DFT results

AlB2-type CrB2, at 16 GPa; MACE-MPA-0 (machine-learned potential); cell volume per atom: 7 Å³ per atom; vs experiment: CrB2 (P6/mmm) at ambient pressure: volume 7.82 Å³/atom (diffraction)
tetragonal PbTiO3 in P4mm, tetragonal, +0.75% uniaxial strain along [110]; GW (G0W0@PBE); calculated direct band gap: 4.588 eV
W2S3Te in Imm2, orthorhombic, +2.4% biaxial strain in the (010) plane; PBE+D3(BJ); cell volume per atom: 20 Å³ per atom
NaLiAl2O4 in C2/m, +2.4% shear strain between [001] and [010]; PBEsol; average nearest-neighbor distance ⟨dNN⟩: 1.979 Å; shortest Al–neighbor distance in the first coordination shell: 1.892 Å; longest Al bond length in the first coordination shell: 1.974 Å
Sr2PbSnO6 in Fm-3m, cubic; LDA; enthalpy of formation: -2.3 eV/atom
TaNb2CN2 in P-6m2, hexagonal; PET-OMAD-S (machine-learned potential); Hill shear modulus: 173.2 GPa; Hill-averaged Young's modulus: 433.4 GPa; elastic stiffness c11: 501.0 GPa; elastic stiffness c12: 163.1 GPa; elastic stiffness c13: 158.5 GPa; elastic stiffness c33: 669.5 GPa
BaSrTiSnO6 in Pmmm, orthorhombic; MACE-MPA-0 (machine-learned potential); cell volume per atom: 13 Å³ per atom
Ge3Si3N8 in P-6, -3% biaxial strain in the (0001) plane; PBEsol; unit-cell edge length a: 7.598 Å; unit-cell parameter c: 3.038 Å; theoretical density: 4.529 g/cm3; average nearest-neighbor distance ⟨dNN⟩: 1.740 Å; ε⊥ (normal to the (0001) plane): 1.453 %
GeS in Pnma, orthorhombic, on the lattice of GeSe; rev-vdW-DF2; Hill shear modulus: 11.40 GPa; Hill-averaged Young's modulus: 25.74 GPa; Poisson's ratio νH in the Hill approximation: 0.129
LaFe4Sb12 in Im-3, +1.5% biaxial strain in the (111) plane; PBEsol; mean density of states in a window of roughly ±0.4 eV centred on EF: 0.363 states/eV per atom; spin polarization near the Fermi level: -36.39 %; maximum atom-resolved spin moment: 0.276 μ_B; energy relative to the unstrained structure: 5.315 meV atom⁻¹; mean in-plane stress σ∥ (positive = tensile): 2.566 GPa
ZrTiCl8 in P2, +1.5% biaxial strain in the (001) plane, other dimensions held; CHGNet 0.3.0+D3(BJ) (machine-learned potential); energy relative to the unstrained structure: 1.240 meV atom⁻¹; mean in-plane stress σ∥ (positive = tensile): 0.492 GPa
Na3AlF6 in Fm-3m, cubic; HSEsol; calculated direct band gap: 8.303 eV
cubic perovskite BaRuO3, +2% uniaxial strain along [111]; PBE (remark: doubtful); mean density of states in a window of roughly ±0.2 eV centred on EF: 0.520 states/eV per atom; maximum atom-resolved spin moment: 1.154 μ_B
ScGe2SbSe5 in P3m1, trigonal; RPBE (remark: doubtful: it includes the strain energy of another functional's geometry); enthalpy of formation: -0.5 eV/atom
alpha-Si3N4, -0.5% biaxial strain in the (11-20) plane; GFN1-xTB (tight binding) (remark: doubtful); hole eff. mass (directional harmonic avg.): 2.453 m_0
Mn4O3S3 in R32; PBE; net spin moment: 0.0 Bohr magnetons per atom